Calculated properties

Formula	Symmetry	Case	Method	Remark	Highest phonon wavenumber at q = 0 (without LO–TO splitting) [cm⁻¹]	experiment
LuNbO₄ (lutetium niobate)	Pban	-	DFT-HSE06	without LO-TO splitting	808	-
Sr6Ca2N4Se	R3m	-	DFT-HSE06	without LO-TO splitting	445	-
PbTe	P63/mmc	+1.2% biaxial strain in the (11-20) plane	MACE-MPA-0 (machine-learned potential)	without LO-TO splitting	99	unstrained PbTe (rocksalt, Fm-3m): highest zone-centre phonon 31.46 cm⁻¹ (296 K, inelastic neutron scattering)
Ge1 O8 Sn3	P4̄m2	-	DFT-PBEsol	without LO-TO splitting	761	-
V3RuN	Pm-3m	-	DFT-HSE06	without LO-TO splitting	751	-
AlSiSe	R-3m	-	rev-vdW-DF2	without LO-TO splitting	488	-
Au2 Nb5 Ta3	Amm2	at 8 gigapascals	DFT-r2SCAN	without LO-TO splitting	235	-
Pb2Cd2S3Te	Cm	+1.6% uniaxial strain along [010], other dimensions held	DFT-r2SCAN	doubtful: this method may have relaxed the cell to another structure than the given one; without LO-TO splitting	228	-
Ca₂GeO₄ (calcium orthogermanate)	Pbam	-	DFT-r2SCAN	without LO-TO splitting	686	-
In2Ga2S5Se	C2	-	DFT-r2SCAN	without LO-TO splitting	350	-
Hg2Zn3S5	R3m	+2% uniaxial strain along [11-20], other dimensions held	DFT-PBEsol	without LO-TO splitting	326	-
InGa3P2Sb2	P3m1	-1.5% biaxial strain in the (0001) plane	PET-OMat-S (machine-learned potential)	without LO-TO splitting	335	-
Al2 Au1 Ti1	P4/mmm	-	DFT-r2SCAN	without LO-TO splitting	355	-
Ag1 Rh1 S2	R3̄m	-	DFT-PBEsol	without LO-TO splitting	405	-
Al1 Ga2 N1 P2	I4̄m2	-	DFT-PBEsol	without LO-TO splitting	513	-
Ga1 Sc1 Se3 Te1 Zn1	P1	-	SevenNet-l3i5 (machine-learned potential)	without LO-TO splitting	244	-
cubic perovskite BaNbO₃	-	at 15 gigapascals	PET-OMAD-S (machine-learned potential)	without LO-TO splitting	636	-
B3 Ga1 In1 N5	Cm	-	MACE-MPA-0 (machine-learned potential)	without LO-TO splitting	896	-
Na1 P2 Rb1 Zn2	P3̄m1	-	DFT-PBEsol	without LO-TO splitting	332	-
MgZr3	I4/mmm	+1.5% biaxial strain in the (001) plane	DFT-r2SCAN	without LO-TO splitting	259	-
C1 Ta1 Zr3	Pm3̄m	-	SevenNet-l3i5 (machine-learned potential)	without LO-TO splitting	413	-
monoclinic barium carbonate	-	at 4 gigapascals	DFT-r2SCAN	without LO-TO splitting	1459	BaCO3 (Pnma) at ambient pressure: highest zone-centre phonon 1520 cm⁻¹ (unpolarised Raman)
Mo3 S5 Sn1 Te3	P3m1	-	r2SCAN+D3(BJ)	without LO-TO splitting	436	-
Y2CuO2	I4/mmm	on the lattice of Y2AuO2	DFT-PBEsol	without LO-TO splitting	535	-
Br4 Fr1 K3	Cmmm	in the FrK₃Cl₄ lattice	DFT-HSE06	without LO-TO splitting	160	-
Cd1 Ga2 S3 Se1	P1	-	SevenNet-l3i5 (machine-learned potential)	without LO-TO splitting	330	-
Cu1 P1 S1 Si1	R3m	-	PET-OMAD-S (machine-learned potential)	without LO-TO splitting	553	-
linzhiite (iron disilicide)	-	ε = +2% along [001], all other strain components zero	rVV10	without LO-TO splitting	492	-
Ga1 P1 S2 Se1 Te1	P1	-	DFT-PBEsol	without LO-TO splitting	498	-
AuInSn	P42/mmc	-	PET-MAD-S 1.6 (machine-learned potential)	without LO-TO splitting	140	-
SiP (silicon phosphide)	R3̄m	at 1.5 gigapascals	rev-vdW-DF2	without LO-TO splitting	549	SiP (Cmc21) at ambient pressure: highest zone-centre phonon 554 cm⁻¹ (polarised Raman)
Ba4 Cu1	Pm3̄m	in the Ba₄Pt lattice	vdW-DF-C09	without LO-TO splitting	147	-